Computed values

[QSGW] orthorhombic strontium zirconate in Pnma: Eg^dir (QSGW) = 7.21 eV
[QSGW] LaGaOSe₂ in Pca2₁: Eg^dir (QSGW) = 3.42 eV
[QSGW] Y₂ScN₃ in P-3m1: Eg^dir (QSGW) = 2.33 eV
[QSGW] rock salt lead telluride: Eg^dir (QSGW) = 1.27 eV; vs lab value: smallest direct gap 0.32 eV (rocksalt, 300 K)
[QSGW] zinc blende ZnS in F-43m: Eg^dir (QSGW) = 4.35 eV; vs lab value: band gap 3.6 eV (sphalerite)
[QSGW] AgHg₂GaS₄ in I-42m: Eg^dir (QSGW) = 1.65 eV
[QSGW] BiGaO3 in Pcca: Eg^dir (QSGW) = 4.60 eV
[QSGW] Mg₂SeS in P-4m2: Eg^dir (QSGW) = 5.59 eV
[QSGW] Cu₂SnSeS₂ in Cmc2₁: Eg^dir (QSGW) = 1.00 eV
[QSGW] monoclinic lithium metavanadate in C2/c: Eg^dir (QSGW) = 6.68 eV; vs lab value: band gap 3.1 eV (powder, 295 K, diffuse reflectance)
[QSGW] scheelite-type ScVO4 in I41/a: Eg^dir (QSGW) = 4.94 eV; vs lab value: ScVO4 (I41/amd): optical gap 3.49 eV (77 K, lowest band of the luminescence excitation spectrum)
[QSGW] Cd₄TeSe₃ in Pmm2: Eg^dir (QSGW) = 1.89 eV
[QSGW] RbKCO₃ in C2/c: Eg^dir (QSGW) = 9.00 eV
[QSGW] AgZnGaTe₃ in Cm: Eg^dir (QSGW) = 1.44 eV
[QSGW] Sb₄Se₃S₃ in Pmc2₁: Eg^dir (QSGW) = 1.82 eV; vs lab value: Sb4Se3S3 (alloy, Pnma): band gap 1.33 eV (nanostructure, optical absorption)